Calculations on Sb₂Se₂Te [R3̄m, No. 166] with HSE06@PBE yield a calculated band gap of 0.4 eV.
With PBE0, we obtain for V₆Na₃N₁₁ [P4bm, No. 100] (under uniaxial strain of -2% in the [100] direction) a calculated band gap of 2.4 eV.
Calculations on SnAl₂ZnN₄ [Pm, No. 6] with HSE06@PBE yield a calculated band gap of 2.2 eV.
With GW (G₀W₀@PBE), we obtain for GaP a calculated band gap of 2.2 eV. As measured, GaP (F-43m) has a band gap of 2.24 eV (300 K).
Calculations on Al₂GaAs₃ [P3m1, No. 156] (keeping the GaAl₂P₃ lattice) with PBEsol0 yield a calculated band gap of 2.6 eV.
Calculations on AlIn₂As₃ [P3m1, No. 156] with DFT (PBEsol) yield a calculated band gap of 0.2 eV.
Calculations on CuSbSe₂ [Pnma, No. 62] (keeping the CuSbS₂ lattice) with PBE+D3(BJ) (remark: doubtful: the gap is so narrow that the bands may be crossed or inverted) yield a calculated band gap of 0.1 eV. As measured, unstrained CuSbSe2 (Pnma) has a band gap of 1.09 eV.
With AM05, we obtain for Mo₂Nb [Fmmm, No. 69] a calculated band gap of 0.0 eV.
Calculations on In₂BAlN₄ [I4̄, No. 82] (-2% (001) biaxial strain) with hybrid DFT (HSE06) yield a calculated band gap of 2.7 eV.
Calculations on AlCuTa [Amm2, No. 38] with DFT (PBEsol) yield a calculated band gap of 0.0 eV.
Calculations on GaBiSe₂Te [R3m, No. 160] with r²SCAN+rVV10 yield a calculated band gap of 0.4 eV.
Calculations on Pt4SiGe3 [Pm] (-3.6% biaxial strain in the (001) plane) with DFT (PBEsol) yield a calculated band gap of 0.0 eV.
With HSE06@PBE, we obtain for SnGe₃S₂Se₂ [Pm, No. 6] (+1.6% (001) biaxial strain) a calculated band gap of 1.4 eV.
With LAK, we obtain for BiSb₃Te₆ [R3m, No. 160] a calculated band gap of 0.0 eV. When BiSb3Te6 (alloy, R-3m) is measured, the band gap is 0.17 eV (FTIR absorption edge).
With hybrid DFT (HSE06), we obtain for ScGaN₂ [P3m1, No. 156] a calculated band gap of 3.4 eV.
Calculations on Sn₂HfSiO₈ [C2/m, No. 12] with DFT (PBEsol) yield a calculated band gap of 2.0 eV.